C14 ScMn2 (P63/mmc): calculated and measured properties

Lattice constant c. Calculations give 7.853 Å with DFT-LDA, 8.024 Å with vdW-DF3-opt2, 8.036 Å with revPBE+D3, 7.936 Å with DFT (PBEsol), 8.275 Å with BLYP, 8.071 Å with rev-vdW-DF2, 8.092 Å with revTPSS, 7.932 Å with AM05, 8.168 Å with DFT (PBE), 8.058 Å with PBE+D3, 8.001 Å with vdW-DF-cx, 8.122 Å with optB88-vdW, 8.045 Å with optB86b-vdW and 8.153 Å with rVV10. Measurements give 8.253 Å (powder) and 8.19 Å (MgZn2 type (C14)).

Lattice constant a. Calculations give 4.946 Å with vdW-DF2, 4.841 Å with optB86b-vdW, 4.85 Å with optB88-vdW, 4.84 Å with vdW-DF3-opt2, 4.774 Å with DFT-LDA, 4.839 Å with rev-vdW-DF2, 4.827 Å with AM05, 4.827 Å with DFT (PBEsol), 4.833 Å with revTPSS, 4.825 Å with vdW-DF-cx, 4.82 Å with revPBE+D3, 4.875 Å with DFT (PBE), 4.83 Å with PBE+D3 and 4.894 Å with rVV10. Experiment gives 5.03 Å (MgZn2 type (C14)), 5.033 Å (MgZn2 type (C14)) and 5.032 Å (powder).